First-principles data

We ran DFT (PBEsol) on CrB-type TaB (+1.5% shear strain between [100] and [010]) and found that its lowest optical-branch frequency at the BZ center (negative for an imaginary mode) is 171.3 cm^-1.

When NaHS (P21/m) is calculated with DFT (PBEsol), the lowest optical-branch frequency at the BZ center (negative for an imaginary mode) is 74.98 cm^-1, the one-third of the trace of the high-frequency dielectric tensor is 3.501 and the long-wavelength index of refraction (isotropic average) is 1.871.

We ran HSE06+D3 on tetragonal Bi2OS2 (P4/nmm) and found that its lowest optical-branch frequency at the BZ center (negative for an imaginary mode) is 15.58 cm^-1.

When orthorhombic Co5Mo (Cmmm) is calculated with DFT (PBEsol), the lowest optical-branch frequency at the BZ center (negative for an imaginary mode) is 172.6 cm^-1.

When ScNbRh4 (F-43m) is calculated with DFT (PBEsol), the lowest optical-branch frequency at the BZ center (negative for an imaginary mode) is -106.7 cm^-1.

We ran DFT (PBEsol) on rhombohedral Hg7S3SeTe3 (R3m) (on the lattice of Cd7S3SeTe3) and found that its lowest optical-branch frequency at the BZ center (negative for an imaginary mode) is 11.38 cm^-1.

When monoclinic TlCaSbBr2Cl4 (C2) (-1.5% uniaxial strain along [001]) is calculated with r2SCAN meta-GGA, the lowest optical-branch frequency at the BZ center (negative for an imaginary mode) is 19.88 cm^-1, the one-third of the trace of the high-frequency dielectric tensor is 3.551 and the long-wavelength index of refraction (isotropic average) is 1.884.

We ran BEEF-vdW on TiPtSSe3 (Pm) and found that its lowest optical-branch frequency at the BZ center (negative for an imaginary mode) is 87.16 cm^-1.

When orthorhombic GaTiSi (Cmcm) (-1.2% biaxial strain in the (001) plane) is calculated with SevenNet-0 (machine-learned potential), the lowest optical-branch frequency at the BZ center (negative for an imaginary mode) is 66.83 cm^-1.

In the lab, HfO2 (monoclinic, P21/c) shows a refractive index of 2.01 (film, at 550 nm, spectroscopic ellipsometry). In the lab, unstrained HfO2 (phase not stated) shows an electronic permittivity of 4 (refractive index squared). We ran DFT (PBEsol) on monoclinic HfO2 (P21/c) (+1.12% shear strain between [001] and [010]) and found that its lowest optical-branch frequency at the BZ center (negative for an imaginary mode) is 115.6 cm^-1, its one-third of the trace of the high-frequency dielectric tensor is 4.949 and its long-wavelength index of refraction (isotropic average) is 2.225.

We ran DFT (PBEsol) on orthorhombic Pb3Se4 (Pbam) (remark: doubtful: it relaxed to a cell whose proportions differ from the given one's by over 8%) and found that its lowest optical-branch frequency at the BZ center (negative for an imaginary mode) is 21.74 cm^-1.

When CsIrTe2 (P-3m1) is calculated with DFT (PBEsol), the lowest optical-branch frequency at the BZ center (negative for an imaginary mode) is 50.57 cm^-1.

When cubic AuNi4Zr (F-43m) is calculated with DFT (PBEsol), the lowest optical-branch frequency at the BZ center (negative for an imaginary mode) is 125.8 cm^-1.

We ran Stillinger-Weber (force field) on orthorhombic Cd4SSe3 (Pmn21) (at 4.5 GPa) and found that its lowest optical-branch frequency at the BZ center (negative for an imaginary mode) is 78.78 cm^-1.

We ran BEEF-vdW on rhombohedral LiLaSTe (R-3m) and found that its lowest optical-branch frequency at the BZ center (negative for an imaginary mode) is -147.0 cm^-1.

When orthorhombic RhRuLa (Imma) is calculated with r2SCAN meta-GGA, the lowest optical-branch frequency at the BZ center (negative for an imaginary mode) is 78.26 cm^-1.